First-principles data

Within DFT (PBEsol), C1 Ge2 (No. 156) (at p = 4 GPa) is found to have a V/N of 14.4 A^3/atom.
Within DFT (PBE), Cl3 Cs1 Pd1 (No. 194) is found to have a V/N of 28.7 A^3/atom.
Within MACE-MPA-0 (machine-learned potential), LaNbSe4 (P-4m2) (remark: doubtful) is found to have a V/N of 25.4 A^3/atom.
Zn2MnGe2 (Imm2) was studied in PET-OMat-S (machine-learned potential), where its V/N equals 18.3 A^3/atom.
Within DFT-LDA, Pb2HfSnO6 (P4/mmm) (at 2.5 GPa) is found to have a V/N of 13.3 A^3/atom.
Within DFT (PBEsol), Bi2 Fe1 O6 Ru1 (No. 146) (-3.6% equibiaxial strain in (0001)) is found to have a V/N of 12.0 A^3/atom.
Experiment gives SrZrO3 (Pnma) a volume of 13.79 Å³/atom (diffraction). tetragonal perovskite SrZrO3 was studied in PET-OMAD-S (machine-learned potential), where its V/N equals 13.7 A^3/atom.
Within DFT (PBEsol), B7N6As (I-4m2) is found to have a V/N of 7.1 A^3/atom.
B4 Co2 Fe1 Ni1 (No. 6) was studied in DFT (PBEsol), where its V/N equals 7.6 A^3/atom.
Within DFT (PBE), Hf1 Sb6 Sr1 (No. 8) (at p = 3 GPa) is found to have a V/N of 27.1 A^3/atom.
Within DFT (PBE), Pt3 Sb1 (No. 139) is found to have a V/N of 17.2 A^3/atom.
In experiments on SiC (P63mc), the volume is 10.34 Å³/atom (diffraction). wurtzite SiC was studied in SevenNet-l3i5 (machine-learned potential), where its V/N equals 10.5 A^3/atom.
Al3 Cd1 Ga1 O8 Zn1 (No. 160) was studied in r2SCAN+D3(BJ), where its V/N equals 10.1 A^3/atom.
Experimentally, unstrained Hf1 O2 (P21/c) has a volume of 11.53 Å³/atom (diffraction). Within DFT (PBEsol), Hf1 O2 (No. 137) (ε_[001] = -1%, uniaxial) is found to have a V/N of 10.8 A^3/atom.
In experiments on unstrained Na1 Pb3 (Pm-3m), the volume is 29.13 Å³/atom (diffraction). Na1 Pb3 (No. 123) (-2.25% equibiaxial strain in (110)) was studied in r2SCAN+rVV10, where its V/N equals 28.1 A^3/atom.
Experimentally, unstrained B6 Ni20 Sn3 (Fm-3m) has a volume of 10.26 Å³/atom (diffraction). B6 Ni20 Sn3 (No. 225) (ε_[111] = +3%, uniaxial) was studied in DFT (r2SCAN), where its V/N equals 10.3 A^3/atom.